compound, symmetry, system, method, result, experimental value
ZrCo₆Ge₃Si₃, "P-6m2, no. 187", pressure: 3 GPa, PBEsol, average volume per atom 12.1 Å³ per atom, -
Pd3Ni3GeSi2, P-6, -, MACE-MPA-0 (machine-learned potential), average volume per atom 13.0 Å³ per atom, -
AuIn₄, "Ccce, no. 68", "biaxial ε_∥ = +2%, (010) plane", LDA, calculated energy band gap 0.00 eV, -
ordered Mg₀.₂₅Zn₀.₇₅O, "I-42m, no. 121", "biaxial ε_∥ = +1.5%, (100) plane", PET-OMat-S+D3(BJ) (machine-learned potential), min. optical phonon freq. at Γ (imag. as negative) 132.5 cm^-1, -
Sr₂TiN₂Br₂, "I4/mmm, no. 139", pressure: 10 GPa, PBEsol, average volume per atom 16.9 Å³ per atom, -
SrCaRu2O6, Imm2, +2% uniaxial strain along [100], r²SCAN, N(E) within ~0.2 eV of E_F 0.276 states/eV per atom; spin polarisation near the Fermi level -99.75 %; maximum local spin moment 1.456 μB, -
cubic strontium tin oxide, -, pressure: 5 GPa, MACE-MPA-0 (machine-learned potential), average volume per atom 13.4 Å³ per atom, SrSnO3 (Pnma) at ambient pressure: volume = 13.13 Å³/atom (diffraction)
TiWSn₄, "Fdd2, no. 43", -, PBE, average volume per atom 22.0 Å³ per atom, -
LaBi₂FeO₆, "R3, no. 146", -, r2SCAN+rVV10, maximum local spin moment 4.080 μB, -
ordered Ge₀.₅Si₀.₅O₂, "C222₁, no. 20", "biaxial ε_∥ = +3%, (001) plane", HSE06, calculated minimum vertical band gap 6.240 eV, -
L10 CuAu, "P4/mmm, no. 123", -, PET-MAD-S 1.6 (machine-learned potential), average volume per atom 14.6 Å³ per atom, volume = 14.39 Å³/atom (diffraction)
ordered Sn₀.₂Si₀.₈C, "R3m, no. 160", -, LDA, electron effective mass 0.35 m₀, -
LaNi₂Cd₄, "P4₂/mnm, no. 136", -, PBE, unit cell dimension a 7.980 Å; unit-cell edge length c 4.494 Å, -
tungsten sulfide selenide, "P-6m2, no. 187", "biaxial ε_∥ = +2.4%, (0001) plane", PBE+D3(BJ), m_h* (harmonic average over directions) 0.658 m₀; strain energy per atom 16.98 meV/atom; mean biaxial stress (tension positive) 5.898 GPa, -
Hf₅MnBi₂, "I4/mcm, no. 140", -, PBE, formation energy from the elements -0.17 eV/atom, -
KLaNb₂O₆, "P4/mmm, no. 123", -, PBE, average volume per atom 13.4 Å³ per atom, -